Calculated properties

PET-OMAD-S+D3(BJ) (machine-learned potential) predicts that PbSnSb₂ (R3m, #160) has a mean atomic volume of 37.8 A^3/atom.

PET-MAD-S 1.6 (machine-learned potential) gives CsSnBrCl₂ perovskite (P4/mmm, #123) a mean atomic volume of 36.2 A^3/atom.

r²SCAN gives SiSn (C2/m) a computed band-gap energy of 0.57 eV.

GGA-PBE gives Ag₃CuAu₂Sn₂ (Amm2, #38) an average DOS within approximately ±0.2 eV of the Fermi level of 0.265 states/eV per atom.

HSE06@PBE gives PbSiO₃ (lead metasilicate) (Pm-3m, #221) (-1.6% biaxial strain in the (111) plane) a computed Eg (direct) of 4.227 eV.

GGA-PBEsol predicts that SrMn2BiO6 (I4mm) (-2.4% uniaxial strain along [100]) has a net magnetization of 0.70 μ_B/atom.

LDA predicts that FeCo2Ni (C2/m) (+1.5% uniaxial strain along [010]) has a net magnetization of 1.61 μ_B/atom.

HSE06@PBE gives Y₂O₃ (yttrium oxide) (R-3, #148) (at 2 GPa) a computed band-gap energy of 6.00 eV. When Y2O3 (Ia-3) at ambient pressure is measured, the band gap is 5.6 eV (approximate value).

GGA-PBEsol predicts that CaCdIn₁₀ (P6/mmm, #191) has an average DOS within approximately ±0.4 eV of the Fermi level of 0.509 states/eV per atom.

HSEsol predicts that BaFe2HfO6 (P4/mmm) (remark: doubtful) has a largest local magnetic moment (spin contribution) of 3.901 Bohr magnetons.

GGA-PBE gives HfPdNi₂Ge₂ (P4mm, #99) (+1.2% shear strain between [100] and [001]) an average DOS within approximately ±0.2 eV of the Fermi level of 0.994 states/eV per atom.

GGA-PBEsol predicts that Mn₃GaN (manganese gallium nitride) (Pm-3m, #221) (+1.5% biaxial strain in the (001) plane, other dimensions held) has a net magnetization of 0.62 μ_B/atom.

GGA-PBEsol gives MgNiTi₄O₈ (F-43m, #216) a formation energy per atom of -2.71 eV/atom.

r2SCANh gives Li₂CoCl₄ (Cmmm, #65) (+1.5% uniaxial strain along [010]) a largest local magnetic moment (spin contribution) of 2.644 Bohr magnetons. Experiment gives unstrained Li2CoCl4 (Cmmm) an ordered moment of 2.1 μB (for Co, 1.5 K, zero-field neutron powder diffraction).

r²SCAN predicts that Mn₃Co₃AsP₂ (P-62m, #189) (+6.75% shear strain between [1-100] and [11-20]) has a computed band-gap energy of 0.00 eV.

GGA-PBEsol predicts that Ga₂NAs (Cm, #8) (+0.5% biaxial strain in the (001) plane) has a mean atomic volume of 16.5 A^3/atom.

r2SCAN+rVV10 gives B2NSb (P-6m2) a mean atomic volume of 15.6 A^3/atom.

PBE+U gives Ni₃VAsO₈ (C2/m, #12) an a of 11.47 Å, a cell length b of 6.011 Å, a c of 8.314 Å and a conventional unit cell angle β of 90.10 °.

LDA gives GaN (P63/mmc) a mean atomic volume of 15.0 A^3/atom. As measured, GaN (P63mc) has a volume of 11.52 Å³/atom (diffraction).

GGA-PBE predicts that InGaPAs (P1, #1) (P1 order with 58% unlike pairs) has a total energy with respect to the I212121-ordered phase of -2.267 meV atom⁻¹.

r²SCAN gives Na₂H₃CO₄F (P2₁/m, #11) (-2% biaxial strain in the (010) plane) (remark: doubtful) a directionally averaged hole effective mass (harmonic mean) of 5.164 m0.

rev-vdW-DF2 predicts that HfTiO₄ (hafnium titanate) (C2/m, #12) has a computed Eg (direct) of 3.005 eV.

PET-MAD-S 1.6 (machine-learned potential) predicts that AuInSn₃ (Cc, #9) has a B0 of 55 GPa.

GGA-PBE gives In₂AlAsSb₂ (P3m1, #156) (+1.6% biaxial strain in the (0001) plane, other dimensions held) a total energy per atom referenced to zero strain of 5.010 meV atom⁻¹ and a mean in-plane normal stress in the tension-positive convention of 1.516 GPa.